PtPdNa (Imma, orthorhombic); r2SCAN meta-GGA; formation energy -0.31 eV atom⁻¹
LaGaN2 (P21/c); DFT (PBE); formation energy -0.81 eV atom⁻¹
LaCoO3 (lanthanum cobaltate) (C2/c, monoclinic); r2SCAN+U; formation energy -2.55 eV atom⁻¹ [experiment: LaCoO3 (R-3c): formation enthalpy -2.554 eV/atom (powder, 298.15 K, acid solution calorimetry)]
CaHg2 (P6/mmm); r2SCAN meta-GGA; formation energy -0.53 eV atom⁻¹ [experiment: CaHg2 (phase not stated): formation enthalpy -169 kJ/mol (298 K, Knudsen effusion mass spectrometry)]
V2LiSiO6 (C2, monoclinic); r2SCAN+U; formation energy -2.63 eV atom⁻¹
Cd2V2O7 (C2/m); r2SCAN meta-GGA; formation energy -2.17 eV atom⁻¹
ZnNb (P4/nmm, tetragonal); r2SCAN meta-GGA; formation energy 0.10 eV atom⁻¹
MoKP2Se7 (C2, monoclinic); r2SCAN meta-GGA; formation energy -0.43 eV atom⁻¹
GaV3Zr2 (P6_3/mmc, hexagonal); r2SCAN meta-GGA; formation energy -0.21 eV atom⁻¹
BaGeN2 (Cmce, orthorhombic); r2SCAN+rVV10; formation energy -0.76 eV atom⁻¹
Ti3MnN4 (I4/mmm, tetragonal); r2SCAN meta-GGA; formation energy -1.60 eV atom⁻¹
Cu2KO4 (C2/m, monoclinic); r2SCAN+rVV10; formation energy -0.79 eV atom⁻¹
PdMgTe (F-43m, cubic); DFT (PBE); formation energy -0.68 eV atom⁻¹
Ca2TiReO6 (P21/c); r2SCAN meta-GGA; formation energy -2.89 eV atom⁻¹
Li3AlH6 (trilithium hexahydroaluminate) (R-3, rhombohedral); DFT (PBE); formation energy -0.28 eV atom⁻¹ [experiment: formation enthalpy -311 kJ/mol (most negative of the experimental literature values in a review)]
Ag3TlSe2 (P-3m1, trigonal); DFT (PBE); formation energy -0.16 eV atom⁻¹ [experiment: Ag3TlSe2 (phase not stated): formation enthalpy -116.8 kJ/mol (298 K, EMF)]
Ta3Ag4SbO12 (R-3, rhombohedral); r2SCAN meta-GGA; formation energy -1.95 eV atom⁻¹
YLuTl2O4 (P3m1, trigonal); r2SCAN+rVV10; formation energy -2.67 eV atom⁻¹
RhSi (rhodium monosilicide) (P6_3/mmc, hexagonal); r2SCAN meta-GGA; formation energy -0.66 eV atom⁻¹ [experiment: RhSi (P213): formation enthalpy -122.17 kJ/mol, or -0.63312 eV/atom]
Mg3BaKAs3 (P3m1, trigonal); r2SCAN+rVV10; formation energy -0.93 eV atom⁻¹
Zr2RhLiS6 (R-3, rhombohedral); r2SCAN meta-GGA; formation energy -1.43 eV atom⁻¹
Cd2AuIrH2 (P4/mmm, tetragonal); r2SCAN meta-GGA; formation energy 0.01 eV atom⁻¹
A15 PbZr3; DFT (PBE); formation energy -0.17 eV atom⁻¹
PdPbF6 (R-3, rhombohedral); r2SCAN meta-GGA; formation energy -1.94 eV atom⁻¹